First-principles data

[MACE-MPA-0 (machine-learned potential)] zinc aluminate spinel, -2.4% uniaxial strain along [001], other dimensions held: strain energy E_s = 5.094 meV atom⁻¹, uniaxial tensile stress (negative in compression) = -7.054 GPa
[GGA-PBE] diamond cubic silicon, at 3 GPa: calculated E_g = 0.56 eV; vs experiment: Si (diamond cubic, Fd-3m) at ambient pressure: band gap 1.1 eV
[r2SCAN meta-GGA] Ge2C (P3m1, No. 156): volumetric mass density = 5.747 g/cc, average nearest-neighbour interatomic distance = 2.057 Å, a = 3.463 Å, unit cell dimension c = 8.751 Å, average nearest-neighbor distance at the 4-coordinate C site = 2.065 Å
[PET-OMAD-S (machine-learned potential)] Ga3In2P5 (R3m, No. 160): isotropic shear modulus μ (Hill approximation) = 35.80 GPa, polycrystalline Young's modulus (Hill) = 92.01 GPa, polycrystalline Poisson's ratio ν (Hill average) = 0.285, Vickers hardness (empirical model) = 5.406 GPa, longitudinal sound speed in the polycrystalline material = 5.181 km/s, shear sound speed (polycrystalline) = 2.840 km/s
[PBE+D3(BJ)] GaS (gallium(II) sulfide) (P-6m2, No. 187): calculated min. direct gap = 1.544 eV; vs experiment: GaS (hexagonal, P63/mmc): smallest direct gap 3.05 eV
[GGA-PBEsol] Ti2Rh (I4/mcm, No. 140): density of states N(E) averaged over approximately E_F ± 0.2 eV = 1.764 states/eV per atom
[GGA-PBEsol] Nb3Co3Ge2Si (P-62m, No. 189), -1% biaxial strain in the (10-10) plane: unit cell dimension c = 3.630 Å, volumetric mass density = 8.652 g/cc, average nearest-neighbour interatomic distance = 2.426 Å, shortest bond length from Co to its first coordination sphere = 2.328 Å, maximum distance from Co to its first-shell neighbors = 2.892 Å, ε_zz (z normal to the (10-10) plane) = 0.960 %
[PBE+U] SrMn2F8 (I422, No. 97): maximum local spin moment = 3.840 μ_B
[PET-OMAD-S (machine-learned potential)] Cu2O (cuprous oxide) (R-3m, No. 166): cell volume per atom = 21.3 Å³/atom; vs experiment: Cu2O (Pn-3m): volume 12.96 Å³/atom (diffraction)
[GGA-PBEsol] SnGeSc4Se4Te4, 2D form: ΔH_f = -1.07 eV/atom
[GGA-PBE] Sn3Si7 (Imm2, No. 44), on the lattice of Ge3Si7 (remark: doubtful: the gap is so narrow that the bands may be crossed or inverted): calculated min. direct gap = 0.135 eV
[GGA-PBE] Al4P3As (Cm, No. 8), -3.6% uniaxial strain along [010]: cell volume per atom = 21.1 Å³/atom
[GGA-PBEsol] θ-Ni2Si (P63/mmc): a = 3.870 Å, unit cell dimension c = 4.913 Å, volumetric mass density = 7.582 g/cc, average nearest-neighbour interatomic distance = 2.308 Å; vs experiment: a = 3.836, c = 4.948 Å (diffraction), density 7.88 g/cm³ (θ, hexagonal, X-ray)
[rigid-ion Morse (force field)] BaSrTi2O6 (BST50) (I4mm, No. 107), -2% biaxial strain in the (100) plane (remark: doubtful): strain energy E_s = 11.42 meV atom⁻¹, half-trace of the in-plane stress tensor (compression negative) = -7.552 GPa
[PET-OMAD-S (machine-learned potential)] HgZnTe2 (R3m) (remark: without LO-TO splitting): highest-frequency Γ mode without LO–TO splitting = 174 1/cm
[DFT-LDA] Mn2HgCd (Fm-3m, No. 225): density of states N(E) averaged over approximately E_F ± 0.2 eV = 0.548 states/eV per atom, mean Fermi velocity ⟨v_F⟩ = 4.520 10⁵ m/s, maximum local spin moment = 4.101 μ_B
[GGA-PBEsol] BaHgGeSe4 (Ama2, No. 40), +5.4% shear strain between [001] and [010]: electron effective mass = 0.47 m_e
[MACE-MPA-0 (machine-learned potential)] Zr2TiVSi8 (P2): K_0 = 149 GPa
[HSE06@PBE] W2Mo2S5Se3 (Cm, No. 8): calculated E_g = 1.29 eV
[PET-OMat-S (machine-learned potential)] TiSi2C3 (P3m1, No. 156), -4.5% biaxial strain in the (0001) plane: cell volume per atom = 10.6 Å³/atom
[r2SCAN+D3(BJ)] CuP2SbSe6 (C2, No. 5): volumetric mass density = 4.904 g/cc, average nearest-neighbour interatomic distance = 2.287 Å, a = 6.468 Å, length of lattice vector b = 11.26 Å, unit cell dimension c = 7.014 Å, conventional unit-cell parameter β = 107.0 degrees
[GGA-PBE] MoPdGe (P-62m), +3% biaxial strain in the (10-10) plane, other dimensions held: calculated E_g = 0.00 eV
[r2SCAN meta-GGA] Ge5Sn (I-4m2): cell volume per atom = 24.8 Å³/atom
[DFT-LDA] AgCu2Sn (Pm, No. 6), -0.8% uniaxial strain along [010]: maximum distance from Cu to its first-shell neighbors = 3.127 Å, mean lateral strain ε_lat = 0.360 %
[DFT-LDA] BaCdPF (P4/nmm), +1.5% biaxial strain in the (001) plane: ε_zz (z normal to the (001) plane) = -1.728 %
[GGA-PBE] TiVO4 (I-4m2, No. 119), started as Pmn21: maximum local spin moment = 1.068 μ_B
[PW91] Sc5In3N8 (Pmm2, No. 25): electron effective mass = 0.35 m_e
[MACE-MPA-0 (machine-learned potential)] YTlO3 (R32, No. 155): frequency of the lowest Γ-point optical mode (negative values denote imaginary frequencies) = 91.80 1/cm
[GGA-PBE] HfZrSe4 (R-3m, No. 166): density of states N(E) averaged over approximately E_F ± 0.2 eV = 0.318 states/eV per atom
[GGA-PBEsol] MnCo (P4/mmm, No. 123), -2% biaxial strain in the (110) plane: a = 2.413 Å, unit cell dimension c = 3.399 Å, volumetric mass density = 9.559 g/cc, average nearest-neighbour interatomic distance = 2.384 Å, shortest bond length from Co to its first coordination sphere = 2.384 Å, maximum distance from Co to its first-shell neighbors = 2.432 Å
[GGA-PBE] AgInI2, 2D form, -0.8% uniaxial strain along a shortest lattice vector (remark: doubtful): length of lattice vector b = 9.336 Å, in-plane lateral strain = 0.202 %
[GFN1-xTB (tight binding)] C3Si2 (R3m, No. 160): direction-averaged hole mass m_h (harmonic mean) = 0.940 m_e